We ran rev-vdW-DF2 on C40 tantalum disilicide [P6_422, no. 181] and found that its mean atomic volume is 14.6 Å3/atom. When it is measured, the volume is 14.47 Å³/atom (diffraction). When LaVI5O16 [P21/c] is calculated with revPBE, the mean atomic volume is 17.4 Å3/atom. Experimentally, it has a volume of 15.52 Å³/atom (293 K, diffraction). When CsSCN (caesium thiocyanate) [Pnma, no. 62] is calculated with DFT-PBE, the mean atomic volume is 28.9 Å3/atom. In the lab, it shows a volume of 26.31 Å³/atom (diffraction). When alunite (KAl3(SO4)2(OH)6) is calculated with vdW-DF2, the mean atomic volume is 9.9 Å3/atom. Measurements on it find a volume of 9.32 Å³/atom (diffraction). When Y3Fe5O12 [Ia-3d] is calculated with LAK, the mean atomic volume is 12.2 Å3/atom. In experiments on it, the volume is 11.79 Å³/atom (diffraction). We ran B3LYP on FePS3 (iron thiophosphate) [C2/m, no. 12] (remark: it relaxed far from the starting structure) and found that its mean atomic volume is 35.4 Å3/atom. Experiment gives it a volume of 19.57 Å³/atom (diffraction). When orthorhombic elemental iodine is calculated with MS2, the mean atomic volume is 44.8 Å3/atom. As measured, it has a volume of 42.63 Å³/atom (diffraction). When NaYbP2S6 [P-1] is calculated with SCAN, the mean atomic volume is 22.3 Å3/atom. We ran HSE06+D3 on K2Mo3O10 (dipotassium trimolybdate) [C2/c, no. 15] and found that its mean atomic volume is 15.7 Å3/atom. In experiments on it, the volume is 16.02 Å³/atom (diffraction). When P2Se5 (diphosphorus pentaselenide) [P2_1/c, no. 14] is calculated with MS2, the mean atomic volume is 29.4 Å3/atom. Experimentally, P2Se5 (P21/c) has a volume of 26.97 Å³/atom (295 K, diffraction). We ran DFT-PBEsol on alpha-molybdic anhydride [Pnma, no. 62] and found that its mean atomic volume is 13.8 Å3/atom. Measurements on it find a volume of 12.68 Å³/atom (diffraction). We ran DFT-PBE on Be2C [Fm-3m] and found that its mean atomic volume is 6.8 Å3/atom. Measurements on it find a volume of 6.77 Å³/atom (diffraction).